First-principles data

DFT-PBEsol predicts that LuAsO4 (I41/amd) has a median ħω of optical transitions of 9.491 eV.
r2SCAN+D3(BJ)-ATM+SOC gives triclinic C₁₀H₈Cl₂F₂N₂Pt (P1̄, No. 2) (at 1.5 GPa) a computed direct band gap of 2.410 eV.
In the lab, unstrained Al4SiC4 (hexagonal wurtzite-type Al4SiC4, P63mc) shows a band gap of 2.5 eV (phase modulated spectroscopic ellipsometry). DFT-HSE06 gives α-Al₄SiC₄ (uniaxial ε_[0001] = +2%, ε_⊥ = 0) a computed VBM–CBM gap of 1.9 eV.
TASK gives Si2N2O (Cmc21) (+3.6% shear strain between [100] and [010]) a harmonic mean of the directional hole effective masses of 2.125 m_0.
WC predicts that Ba6ZrO8 (Fm-3m) has an atomic volume of 20 A^3/atom.
DFT-HSE06 predicts that trigonal MgZn₅Se₂Te₄ (P3m1, No. 156) has an a of 4.265 Å, a lattice parameter c of 21.11 Å, a theoretical density of 5.091 g/cc, a mean nearest-neighbor separation of 2.583 Å, a shortest bond length from Te to its first coordination sphere of 2.633 Å and a longest Te bond length in the first coordination shell of 2.794 Å.
DFT (LDA) predicts that tetragonal MoAl₂ (I4/mmm, No. 139) has an atomic volume of 15 A^3/atom.
PET-OMAD-S (machine-learned potential) gives hexagonal ZrScGa₄ (P6/mmm, No. 191) (remark: without LO-TO splitting) an ω_max(Γ) of 257 cm⁻¹.
DFT-PBEsol gives orthorhombic MoGe (Pnma, No. 62) a formation energy from the elements of -0.1 eV per atom.
PET-OMat-S (machine-learned potential) predicts that trigonal AgAu₅Ga₂Bi₂ (P3m1, No. 156) has a C11 of 83.30 GPa, a C12 of 80.54 GPa, a C13 of 47.46 GPa, a C33 of 69.99 GPa and a C44 of 4.56 GPa.
LDA (VWN) gives rhombohedral Pt (R3̄m, No. 166) (remark: doubtful: it includes the strain energy of another functional's geometry) a total energy with respect to the face-centered cubic phase of 43.83 meV/atom.
r2SCAN+SOC predicts that tetragonal LuNiGa₅ (P4/mmm, No. 123) has an atomic volume of 17 A^3/atom.
DFT-r2SCAN predicts that rhombohedral Mg₃Hg₂SeTe₄ (R3m, No. 160) has an atomic volume of 33 A^3/atom.
DFT-r2SCAN predicts that MgCoCu2B (P4/mmm) has an a of 3.940 Å, a lattice parameter c of 3.807 Å, a theoretical density of 6.213 g/cc and a mean nearest-neighbor separation of 2.097 Å.
DFT-PBEsol gives cubic TiCoPtAl (F4̄3m, No. 216) an a of 6.017 Å, a theoretical density of 10.03 g/cc, a mean nearest-neighbor separation of 2.605 Å, a shortest bond length from Ti to its first coordination sphere of 2.605 Å and a longest Ti bond length in the first coordination shell of 2.605 Å.
DFT-r2SCAN predicts that orthorhombic TiRu₆Si₅ (Cmmm, No. 65) (uniaxial strain ∥ [010]: +0.5%) has a longest Ru bond length in the first coordination shell of 3.030 Å and an average transverse strain of -0.154 %.